Compound, Symmetry, experiment, Theory, Volume [Å^3/atom]
NaH, Fm-3m, volume = 14.53 Å³/atom (diffraction), PBE+D3(BJ), 13.2
HgCd₂SeTe₂, "I-4m2, No. 119", -, Stillinger-Weber (force field), 31.7